As4Ga3In3P2 (space group P3m1) by DFT-HSE06 => theoretical bandgap 0.86 eV
C2H2N2O (space group Pnma), at 3 GPa by MACE-MPA-0+D3(BJ) (machine-learned potential) => mean atomic volume 10.1 Å3/atom
BiCu2LaO2Se2 (space group P4mm) by DFT-HSE06 => theoretical direct gap Eg,dir 1.218 eV, hole eff. mass (directional harmonic avg.) 1.047 m_0
In3GaP3Sb (space group Cm), +3% uniaxial strain along [010] by DFT-HSE06 => theoretical bandgap 0.43 eV
O12Sc6U (space group R-3) by N12 (remark: doubtful) => hole eff. mass (directional harmonic avg.) 2.323 m_0
NiAs-type niobium(II) sulfide (space group P63/mmc) by DFT-PBEsol => mean atomic volume 15.1 Å3/atom; vs lab value: volume 15.42 Å³/atom (diffraction)
Al2C2Cr3Mo (space group P3m1) by DFT-HSE06 => softest optical mode frequency at q = 0 (negative if unstable) 100.5 1/cm
Mg3Cd2HgSe6 (space group P3m1) by TASK => theoretical direct gap Eg,dir 1.878 eV
hexagonal zinc telluride (space group P63mc) by DD-r²SCANH => theoretical direct gap Eg,dir 2.387 eV; vs lab value: ZnTe (P63mc): band gap 2.3 eV (nanostructure, micro-photoluminescence of single nanowires at room temperature)
Fe10InSn (space group C2/m) by DFT-r2SCAN => theoretical bandgap 0.00 eV
KLiTe2Zn (space group I-4m2) by DFT-HSE06 => conduction-band effective mass 0.19 m_0
AlFe2Zn (space group I4/mmm), alternating spin-up and spin-down (110) planes by DFT (LDA) (remark: doubtful: it includes the strain energy of another functional's geometry) => E − EFM (reference started ferromagnetic) 93.91 meV per Fe atom
Cs2TiClBr5 (space group I4mm) by DFT-PBEsol => theoretical bandgap 1.47 eV
C6FI2N3O6 (space group C2), external pressure of 2 GPa by HSE06+D3 (remark: doubtful: two programs disagree under rVV10) => shortest C–neighbor distance in the first coordination shell 1.308 Å
Al4CuRu (space group C2/m) by PBEsol+DMFT => highest long-lived on-site d-electron moment in the paramagnetic (PM) phase 0.040 Bohr magnetons, largest instantaneous d-shell magnetic moment 1.385 Bohr magnetons, quasiparticle mass enhancement 1/Z 1.067
In2Ga3P4As (space group Cm), +1% uniaxial strain along [100] by DFT-r2SCAN => mean atomic volume 22.9 Å3/atom